DFT results

When AlRu (space group P2/m, monoclinic) is calculated with PBEsol, the D(E) averaged from about 0.2 eV below to about 0.2 eV above EF is 0.583 states/eV per atom, the direction-averaged Drude plasma frequency is 3.589 eV and the ρ0λ averaged over transport directions is 14.79 10⁻¹⁶ Ω m².
We ran r2SCAN on AuNaTe (space group P6₃mc, hexagonal) (remark: doubtful: this method may have relaxed the cell to another structure than the given one) and found that its volume is 27 A^3/atom. Experiment gives AuNaTe (P63/mmc) a volume of 25.54 Å³/atom (diffraction).
When Zn₂IrSr (space group R3m, rhombohedral) (-4.5% (0001) biaxial strain) is calculated with HSE06 (remark: without LO-TO splitting), the highest Γ-point phonon frequency is 273 cm⁻¹.
We ran r2SCAN on BaSr5O6 (space group P-62m) and found that its theoretical density is 5.304 g/cm^3, its mean nearest-neighbour (NN) spacing is 2.540 Å, its unit-cell edge length a is 6.219 Å, its unit-cell parameter c is 6.275 Å, its mean separation ⟨d⟩ between barium and its 6 closest neighbors is 2.674 Å and its mean separation ⟨d⟩ between strontium and its 6 closest neighbors is 2.586 Å.
When BN (space group Fmm2) (+6.75% shear strain between [001] and [100]) is calculated with rVV10, the lowest optical-branch frequency at the BZ center (negative for an imaginary mode) is 747.0 cm⁻¹.
We ran r2SCAN on NaBTiO4 (space group I-4) (remark: doubtful) and found that its electron band mass is 4.49 m0.
We ran optB88-vdW on Zn₂InBaGe (space group Imm2, orthorhombic) and found that its D(E) averaged from about 0.2 eV below to about 0.2 eV above EF is 0.260 states/eV per atom.
We ran PBEsol on InNb₅ (space group P6̄2m, hexagonal) and found that its volume is 18 A^3/atom.
We ran HSE06 on HfLa₂O₅ (space group Cmcm, orthorhombic) and found that its computed minimum vertical band gap is 5.146 eV.
We ran r2SCAN on Bi₂Mn₂Ca (space group P3̄m1, trigonal) (remark: not the ground state; without LO-TO splitting) and found that its highest Γ-point phonon frequency is 178 cm⁻¹.
We ran PET-MAD-S 1.6 (machine-learned potential) on Al₆Ru₃TiHf₂ (space group Imm2, orthorhombic) and found that its volume is 15 A^3/atom.
We ran r2SCAN on BeCd3S2Se2 (space group R3m) and found that its lowest optical-branch frequency at the BZ center (negative for an imaginary mode) is 28.49 cm⁻¹, its ⟨ε∞⟩ is 5.819 and its long-wavelength refractive index n∞ averaged over polarisation directions is 2.412.
When Hg₂CdTe₃ (space group Cmc2₁, orthorhombic) is calculated with PET-MAD-S 1.6+D3(BJ) (machine-learned potential) (remark: without LO-TO splitting), the highest Γ-point phonon frequency is 151 cm⁻¹.
When MoHfSe₃Te (space group P3m1, trigonal) is calculated with TM, the D(E) averaged from about 0.2 eV below to about 0.2 eV above EF is 0.317 states/eV per atom.
We ran vdW-DF-cx on Al₃Ru (space group P3̄m1, trigonal) and found that its volume is 15 A^3/atom.
We ran TASK on Al2PAs (space group P-4m2) and found that its computed band gap is 2.4 eV.
We ran r2SCAN+rVV10 on WNbO₄ (space group P2/m, monoclinic) and found that its computed band gap is 0.0 eV.
We ran WC on GaCd₂NaO₄ (space group I4̄2m, tetragonal) (remark: doubtful: it relaxed to a cell whose proportions differ from the given one's by over 8%) and found that its elastic modulus C33 is 61.22 GPa, its elastic modulus C44 is 39.55 GPa, its Hill-averaged Poisson ratio is 0.372, its speed of sound (longitudinal, polycrystalline) is 4.157 km s⁻¹, its aggregate shear-wave velocity VS is 1.877 km s⁻¹ and its Debye temperature (elastic) is 258.3 K.
When Sc2RhZn (space group P4/mmm) is calculated with LDA, the E_form is -0.7 eV atom⁻¹.
When Ti3Fe6In2Ga (space group Immm) is calculated with PBEsol, the mean separation ⟨d⟩ between gallium and its 8 closest neighbors is 2.493 Å.
We ran OFR2 on Ca₂SrTe₃ (space group P3̄m1, trigonal) and found that its E_form is -1.8 eV atom⁻¹.
We ran LDA on Zr₂GeN (space group P6₃/mmc, hexagonal) and found that its computed band gap is 0.0 eV.
We ran PET-OMat-S (machine-learned potential) on RuPdAs (space group F-43m) (remark: without LO-TO splitting) and found that its highest Γ-point phonon frequency is 239 cm⁻¹.
When BaAg2SiS2Te2 (space group C2) (+2.4% biaxial strain in the (001) plane) is calculated with HSE06, the maximum first-shell bond length around silicon is 2.119 Å and the ε⊥ (normal to the (001) plane) is -1.300 %.